Ag2MnPbTe4 [I-42m] by r2SCAN meta-GGA → min. optical phonon freq. at Γ (imag. as negative) 32.43 cm^-1
In$_3$Sc$_2$YSe$_6$ [C2/m] by B1WC → calculated band gap 0.99 eV
Sc$_2$MgGeN$_4$ [I$\bar{4}$2m] by DFT-LDA → calculated band gap 2.82 eV
Al$_3$SiCN$_3$ [Pm] by r2SCAN meta-GGA → E$_{form}$ -1.31 eV/atom
Ca$_2$SrF$_6$ [P$\bar{3}$1m] by DFT-LDA → bulk modulus B 60 GPa
ordered Cd$_{0.4}$Zn$_{0.6}$Se$_{0.6}$Te$_{0.4}$ [R3m], +1% biaxial strain in the (11-20) plane by Stillinger-Weber (force field) (remark: without LO-TO splitting) → maximum zone-center phonon frequency (no LO-TO splitting) 309 cm^-1
Pd2SiGeS6 [Cm] by r2SCAN+rVV10 → E$_{form}$ -0.60 eV/atom
PtTiSe$_4$ [P$\bar{3}$m1] by HSE06+D3(BJ) → min. optical phonon freq. at Γ (imag. as negative) 41.15 cm^-1
AgAu$_2$Y$_3$ [P4/mmm] by MS-PBEl → density of electronic states g(E) within roughly 0.2 eV on either side of the Fermi level 0.552 states/eV per atom
titanium orthosilicate [C222$_1$] by LAK (remark: doubtful) → hole effective mass (harmonic mean over directions) 1.654 m_0
TiTaSb [P4/nmm] by DFT-LDA → E$_{form}$ -0.13 eV/atom
ordered YAl$_{0.5}$Ga$_{0.5}$N$_2$ [C2/m] by r2SCAN meta-GGA → average Y-site bond length (6 nearest neighbors) 2.356 Å
Pd$_2$Ta [Immm], +2.4% biaxial strain in the (001) plane by HSE06 hybrid DFT (remark: without LO-TO splitting) → maximum zone-center phonon frequency (no LO-TO splitting) 211 cm^-1
AlSc$_2$YO$_6$ [R3] by DFT (PBEsol) → hole effective mass (harmonic mean over directions) 1.523 m_0, VRH shear modulus G 79.70 GPa, Hill-averaged Young's modulus 202.5 GPa, frequency of the highest optical mode at Γ in the computed cell 652.7 cm^-1, energy relative to the composition-weighted average of YSc$_3$O$_6$ and YAl$_3$O$_6$ in their R$\bar{3}$ forms 12.34 meV atom⁻¹, Poisson's ratio (Hill) 0.270
Pd$_2$LaB$_2$C [I4/mmm] by HISS → calculated band gap 0.00 eV; vs experiment: band gap 0 eV (LuNi2B2C type, a metal, no gap)
Y$_2$N [R$\bar{3}$m] by rVV10 → calculated band gap 0.00 eV
hcp Au [P63/mmc], -0.5% uniaxial strain along [11-20] by EAM (force field) (remark: without LO-TO splitting) → maximum zone-center phonon frequency (no LO-TO splitting) 128 cm^-1
MgCa$_2$Se$_3$ [Immm] by revM06 → calculated minimum direct energy gap 5.021 eV, median energy of optical excitations 8.255 eV
CsRbK2CdAs2 [R3m] by B1WC → calculated band gap 1.33 eV
AlSiCN [P3m1], +3% biaxial strain in the (11-20) plane, other dimensions held by PBEsol+D3(BJ) → energy relative to the unstrained structure 28.75 meV atom⁻¹, direction-averaged in-plane stress σ$_{ip}$ (positive for tension) 13.99 GPa
SrO [P63/mmc], started as wurtzite by PET-OMAD-S (machine-learned potential) (remark: without LO-TO splitting) → maximum zone-center phonon frequency (no LO-TO splitting) 315 cm^-1; vs experiment: SrO (Fm-3m): highest zone-centre phonon 224.2 cm⁻¹ (TO mode)
LuC$_8$ [P6/mmm] by DFT (PBEsol) → min. optical phonon freq. at Γ (imag. as negative) 142.1 cm^-1
BaZrO3 [I4/mcm] by HSE06+BSE → BSE refractive index at 589 nm 2.236
Ag$_2$SiTe$_3$ [Cmc2$_1$] by DFT (PBEsol) → min. optical phonon freq. at Γ (imag. as negative) 23.36 cm^-1, orientation-averaged phonon thermal conductivity at 300 K 1.019 W/(m·K), average κ$_L$ at 300 K (isotopically pure) 1.026 W/(m·K)
ordered Ge$_{0.7}$Si$_{0.3}$ [R3m] by r2SCAN meta-GGA → electron band mass 0.23 m_0
Rh$_5$CoNb$_2$ [I4/mmm] by PET-OMat-S (machine-learned potential) → VRH shear modulus G 134.7 GPa, Hill-averaged Young's modulus 337.5 GPa, frequency of the highest optical mode at Γ in the computed cell 246.2 cm^-1, energy relative to the composition-weighted average of NbRh$_3$ and NbCo$_3$ in their Pm$\bar{3}$m forms 13.21 meV atom⁻¹, Poisson's ratio (Hill) 0.253, longitudinal sound speed in the polycrystalline material 6.106 km s⁻¹
Sc$_2$SbBi [P6$_3$/mmc], +0.5% biaxial strain in the (0001) plane by HSE06 hybrid DFT (remark: without LO-TO splitting) → maximum zone-center phonon frequency (no LO-TO splitting) 259 cm^-1
9R copper by vdW-DF-cx → density of electronic states g(E) within roughly 0.2 eV on either side of the Fermi level 0.290 states/eV per atom, average band velocity magnitude at E$_F$ 10.57 10⁵ m/s, E − E$_{fcc}$ 5.28 meV atom⁻¹
BaCu2As2 [P4/nmm], +3.6% shear strain between [001] and [100] by PET-OMAD-S (machine-learned potential) → energy relative to the unstrained structure 3.925 meV atom⁻¹, τ 1.860 GPa
ordered Mo$_{2.5}$W$_{0.5}$Co [P$\bar{4}$m2] by PBEsol+DMFT → maximum PM-phase persistent d-shell moment 0.525 μ_B, max. d-shell μ$_{inst}$ 1.765 μ_B, ratio of the quasiparticle effective mass to the band mass 1.429
CuNi [I4$_1$/amd] by HSE06 hybrid DFT → density of electronic states g(E) within roughly 0.2 eV on either side of the Fermi level 0.367 states/eV per atom, average band velocity magnitude at E$_F$ 3.547 10⁵ m/s
CsRb2RhF6 [R-3] by DFT-LDA (remark: doubtful) → electron band mass 2.62 m_0